DFT results

Calculations on CuInAl4O8 in F-43m with HSE yield a theoretical HOMO-LUMO gap of 1.636 eV.
With r2SCAN+SOC, we obtain for Re on the Si site (Re_{Si}) (4-fold site) in Pt2Si3 in P63/mmc (1 out of 18) an energy of substitution of 2.9 eV.
Calculations on the (100) surface plane of LaAgCuGe2 in I-4m2 (6.4 Å thick) with vdW-DF3-opt2 (remark: doubtful: it includes the strain energy of another functional's geometry) yield a surface energy σ of 1.4 J m-2.
With r2SCAN+rVV10, we obtain for N on the O site (N_{O}) (site 1 of 3) in FeSeO3F in P21/c (1 out of 24) (remark: not the ground state) a theoretical max. energy gap near E_F of 1.173 eV and a theoretical HOMO-LUMO gap of 1.173 eV.
Calculations on the (010) surface plane of La6NO5 in C2/m (16.3 Å thick) with BEEF-vdW yield an electronic DOS in a window of about ±0.2 eV centered on the Fermi energy of 0.639 states/eV per atom.
With HSE, we obtain for Pb on the Cr site (Pb_{Cr}) (site 2 of 2) in GeCr2VSe6 in R3 (1 out of 8) a total spin magnetic moment of the cell of 26.03 Bohr magnetons and a maximum spin magnetic moment on a single atom of 3.183 Bohr magnetons.
Calculations on the (100) surface of YMnVSi2 in I-4m2 (7.6 Å film) with GGA-PBEsol (remark: doubtful) yield an average nearest-neighbour interatomic distance of 2.485 Å, a film thickness (nucleus to nucleus) of 6.045 Å and a closest atom–atom distance of 2.329 Å.
Calculations on P on the N site (P_{N}) (site 1 of 3) in N5S5Cl in C2/c (1 out of 20) with HSE06+D3(BJ) yield a theoretical max. energy gap near E_F of 2.112 eV and a theoretical HOMO-LUMO gap of 2.112 eV.
With HISS, we obtain for the (110) surface plane of Fe2Al in I41/amd (6.3 Å thick) an electron work function of 4.1 eV.
With DFT-LDA, we obtain for P substituting for Te (site 1 of 2) in Ge4SSeTe2 in R3m (1 in 8) a theoretical HOMO-LUMO gap of 0.000 eV.
With r²SCAN, we obtain for Ga on the Sn site (Ga_{Sn}) in Pd9CuSn2 in P4/mmm (1 out of 4) a lattice constant a of 3.985 Å, a lattice constant c of 11.48 Å, an average distance from the dopant site to its 12 nearest neighbors of 2.773 Å and an atomic volume change ΔΩ/Ω_0 of -1.436 %.
With HSE, we obtain for the (010) surface of InAl2B2As5 in Cm (5.6 Å film) an electron affinity (EA) of 4.8 eV.
Calculations on the (010) surface plane of SrLaIr2Ge4 in Amm2 (6.6 Å thick) with optB88-vdW yield an electronic DOS in a window of about ±0.2 eV centered on the Fermi energy of 0.691 states/eV per atom.
Calculations on FeBi2F8 in C2/m with r²SCAN yield a V/N of 15 Å³/atom.
Experimentally, MoO3 (α, orthorhombic) has a band gap of 3.0 eV (bulk, approximate value). Calculations on molybdenum(VI) oxide-II in P21/m with r2SCANh yield a theoretical max. energy gap near E_F of 3.092 eV and a theoretical HOMO-LUMO gap of 3.092 eV.
With r2SCAN+rVV10, we obtain for Re substituting for W in TiNbWAl5 in P4/mmm (1 in 4) an electronic DOS in a window of about ±0.4 eV centered on the Fermi energy of 0.550 states/eV per atom.
Calculations on Cd on the Ga site (Cd_{Ga}) in Ir2ZnGa in Fm-3m (1 out of 8) with GGA-PBEsol yield an energy of substitution of 2.0 eV.
Experimentally, Fe3Ge (Pm-3m) has an ordered moment of 2.2 μB (for Fe, by magnetisation measurements). Calculations on Fe3Ge in Pm-3m with DFT-LDA yield an electronic DOS in a window of about ±0.4 eV centered on the Fermi energy of 0.920 states/eV per atom, a spin polarization near the Fermi level of -53.18 % and a maximum spin magnetic moment on a single atom of 2.220 Bohr magnetons.
Calculations on Cu8TiPt2 in Cm with optPBE-vdW (remark: doubtful: it includes the strain energy of another functional's geometry) yield a mixing enthalpy with respect to C2/m Cu8Ti3 and C2/m Cu8Pt3 of -43.84 meV atom⁻¹.
With SevenNet-l3i5 (machine-learned potential), we obtain for Sn2Ni4SeS5 in Cm (remark: doubtful: it relaxed to a cell whose proportions differ from the given one's by over 8%) a formation enthalpy of -0.4 eV per atom.
Calculations on a neutral native Lu interstitial (Lu_{i}) in Ra2LuSbO6 in Fm-3m (30-atom simulation cell) with GGA-PBEsol yield a maximum change in position of a host atom of 0.595 Å.
Calculations on Sr2Ti2As2OF2 in I4/mmm with r2SCAN+SOC yield an electronic DOS in a window of about ±0.2 eV centered on the Fermi energy of 0.380 states/eV per atom.
Calculations on Nb6O in C2/m with GGA-PBEsol yield an electronic DOS in a window of about ±0.4 eV centered on the Fermi energy of 0.695 states/eV per atom.
Calculations on S substituting for Cl (2-fold site) in TaOCl2Br in C2/m (1 in 12) with rVV10 yield an energy of substitution of 2.3 eV.
Calculations on Zn on the Al site (Zn_{Al}) in MgCu6Al in P-6m2 (1 out of 6) with GGA-PBEsol yield an electronic DOS in a window of about ±0.4 eV centered on the Fermi energy of 0.299 states/eV per atom.
With r2SCAN+rVV10, we obtain for L12 TiPt3 in Pm-3m an electronic DOS in a window of about ±0.4 eV centered on the Fermi energy of 0.671 states/eV per atom.
Calculations on Zr3AlC2 MAX phase in P63/mmc with r²SCAN yield an electronic DOS in a window of about ±0.4 eV centered on the Fermi energy of 0.270 states/eV per atom.
With GGA-PBEsol, we obtain for Zn substituting for Fe in LiLa2FeO6 in R-3 (1 in 4) (remark: not the ground state; doubtful: the moment doesn't fit the electron count, so bands are partly filled on this k-mesh) a theoretical max. energy gap near E_F of 0.322 eV and a theoretical HOMO-LUMO gap of 0.000 eV.
With sX-LDA, we obtain for the (110) surface plane of K3Sb2 in C2/c (6.4 Å thick) a theoretical band gap of 0.2 eV.
Calculations on the (001) surface of Mg4ZnIn5 in P-1 (13.5 Å film) with r²SCAN yield a surface energy σ of 0.6 J m-2.
Calculations on the (100) surface plane of Ag3SiTe4 in I-42m (12.3 Å thick) with r²SCAN yield an electron affinity (EA) of 4.6 eV.
Calculations on a neutral native Sr interstitial (Sr_{i}) in SrCu3O4 in P4/mmm (32-atom simulation cell) with GGA-PBEsol yield an electronic DOS in a window of about ±0.4 eV centered on the Fermi energy of 0.323 states/eV per atom, a spin polarization near the Fermi level of 30.00 %, a total spin magnetic moment of the cell of 0.811 Bohr magnetons and a maximum spin magnetic moment on a single atom of 0.441 Bohr magnetons.